IrNi2Si6 (P-3m1) was studied in PET-OMat-S (machine-learned potential), where its cell volume per atom equals 14.1 A^3/atom.

Within PET-OMat-S (machine-learned potential), hexagonal W₅MoN₆ (P-6m2, no. 187) (+0.5% biaxial strain in the (0001) plane) is found to have an E_strained − E_unstrained of 0.865 meV/atom and an average in-plane stress (σ_xx + σ_yy)/2 (tensile > 0) of 2.693 GPa.

trigonal GaAl₂P₂Sb (P3m1, no. 156) was studied in MACE-MPA-0 (machine-learned potential) (remark: without LO-TO splitting), where its highest phonon wavenumber at q = 0 (without LO–TO splitting) equals 437 cm^-1.

Cd2As3I (C2/c) (+1.5% biaxial strain in the (001) plane) was studied in PBEsol, where its orientationally averaged effective hole mass (harmonic average) equals 0.475 m_0, its E_strained − E_unstrained equals 3.332 meV/atom and its average in-plane stress (σ_xx + σ_yy)/2 (tensile > 0) equals 1.326 GPa.

Within WC, tetragonal PdMnSb (I-4m2, no. 119) (remark: not the ground state) is found to have a density of electronic states g(E) within roughly 0.4 eV on either side of the Fermi level of 0.455 states/eV per atom and a largest local spin magnetic moment μ_spin of 4.016 Bohr magnetons. Measurements on PdMnSb (F-43m) find an ordered moment of 3.95 μB (for Mn, XMCD sum rules).

HfZrSiTa (Pm) was studied in r²SCAN+rVV10 (remark: doubtful: it includes the strain energy of another functional's geometry), where its enthalpy of formation equals -0.26 eV per atom.

Within r²SCAN, orthorhombic CoAgSi₂ (Pmn2₁, no. 31) (at 6 GPa) is found to have a density of electronic states g(E) within roughly 0.2 eV on either side of the Fermi level of 0.359 states/eV per atom.

orthorhombic TaMoCo₂ (Cmmm, no. 65) was studied in PBEsol, where its lowest ω_opt(Γ) (< 0 if imaginary) equals 65.09 cm^-1.

tetragonal BaSrZr₂O₆ (P4/mmm, no. 123) was studied in PBEsol, where its cell volume per atom equals 14.4 A^3/atom.

monoclinic In₄AlGaSe₃S₃ (Cm, no. 8) (-2% biaxial strain in the (001) plane) was studied in HSE06@PBE, where its calculated bandgap energy equals 2.16 eV.

rhombohedral TiSiC₂ (R3m, no. 160) was studied in PBE, where its orientationally averaged effective hole mass (harmonic average) equals 1.425 m_0.

Within revTPSS, Ge3SiO8 (Immm) (remark: doubtful: it includes the strain energy of another functional's geometry) is found to have an enthalpy of formation of -1.93 eV per atom.

AgLaO2 (P63/mmc) was studied in HSE06@PBE, where its calculated direct gap E_g,dir equals 4.572 eV.

Within MS2, a sheet of In6Se5S (-1% biaxial strain in its plane) (remark: doubtful) is found to have an orientationally averaged effective hole mass (harmonic average) of 3.618 m_0.

hexagonal RhPtCu₆ (P-6m2, no. 187) was studied in PBEsol, where its density of electronic states g(E) within roughly 0.2 eV on either side of the Fermi level equals 0.565 states/eV per atom.

rhombohedral ZrTi₂MoN₄ (R3m, no. 160) was studied in SCAN, where its density of electronic states g(E) within roughly 0.2 eV on either side of the Fermi level equals 0.446 states/eV per atom.

cubic IrSn₂ (Fm-3m, no. 225) (at 1 GPa) was studied in SCAN, where its density of electronic states g(E) within roughly 0.2 eV on either side of the Fermi level equals 0.374 states/eV per atom and its average Fermi velocity equals 8.428 10⁵ m/s.

trigonal GaAl₂N₃ (P-3m1, no. 164) (+1.2% biaxial strain in the (10-10) plane) was studied in LDA, where its E_strained − E_unstrained equals 4.613 meV/atom and its average in-plane stress (σ_xx + σ_yy)/2 (tensile > 0) equals 7.102 GPa.

rhombohedral HfVCSi (R3m, no. 160) (at 20 GPa) was studied in LAK, where its magnetic moment per atom equals 0.16 μB/atom.

Within mBJ, tetragonal Y₂CH₂ (I-4m2, no. 119) is found to have a CBM effective mass of 6.51 m_0.

Within PET-OMAD-S (machine-learned potential), a 2D form of SnO (+1% biaxial strain in its plane) is found to have a lowest ω_opt(Γ) (< 0 if imaginary) of 107.8 cm^-1.

rhombohedral HfSiC₂ (R3m, no. 160) was studied in PBEsol (remark: doubtful: the cell is unstable against strain in DFT), where its elastic stiffness coefficient c11 equals 295.0 GPa, its elastic stiffness coefficient c12 equals 97.24 GPa, its elastic stiffness coefficient c13 equals 99.33 GPa, its elastic stiffness coefficient c33 equals 373.8 GPa and its elastic stiffness coefficient c44 equals -10.74 GPa.

Within rev-vdW-DF2, GeSi4C4Sn (P3m1) (at 2 GPa) (remark: doubtful) is found to have a density of electronic states g(E) within roughly 0.2 eV on either side of the Fermi level of 0.193 states/eV per atom.

Within PBE, a 2D form of ordered Hf₀.₇₅Ti₀.₂₅Se₂ (+0.5% uniaxial strain in its plane, at right angles to a shortest lattice vector) is found to have an average nearest-neighbour interatomic distance of 2.639 Å, a vertical height h between the lowest and highest atoms of 3.189 Å, a smallest first-neighbour distance of hafnium of 2.684 Å, a longest Hf–X distance (X = first-shell neighbor) of 2.689 Å and a lateral strain ε_lat (in-plane) of -0.092 %.